Simulation summary

GFN1-xTB (tight binding) gives BeTe in No. 216 (biaxially strained by +2.4% in the (110) plane, cell otherwise fixed) a strain energy of 16.20 meV/atom and an average in-plane normal stress (+ tensile, − compressive) of 4.802 GPa.

HSE12 gives Mg4HgSTe4 in R3m a cell volume per atom of 31.6 Å3/atom.

LDA predicts that InAlAsBi in P2221 has a calculated bandgap of 0.00 eV.

SevenNet-l3i5+D3(BJ) (machine-learned potential) gives 1T-PtS₂ (biaxially strained by +3% in the (101̄0) plane, cell otherwise fixed) (remark: without LO-TO splitting) a highest-frequency Γ mode without LO–TO splitting of 288 1/cm. As measured, PtS2 (P-3m1) has a highest zone-centre phonon of 343 cm⁻¹ (film, Raman).

PBEsol predicts that NbPd₄ in No. 87 ((001) in-plane biaxial strain of -0.5%) has a lowest optical phonon frequency at Γ (imaginary shown as negative) of 139.0 1/cm.

rVV10 gives As₅P₃ in No. 156 (uniaxial [112̄0] strain of +2%) (remark: without LO-TO splitting) a highest-frequency Γ mode without LO–TO splitting of 369 1/cm.

r²SCAN gives ordered Cd₀.₅Zn₀.₅Se₀.₇₅Te₀.₂₅ in No. 6 (under +2.25% shear between [001] and [010]) a lowest optical phonon frequency at Γ (imaginary shown as negative) of 34.69 1/cm.

PBEsol gives TiAuGa₂ in No. 123 a cell volume per atom of 15.6 Å3/atom.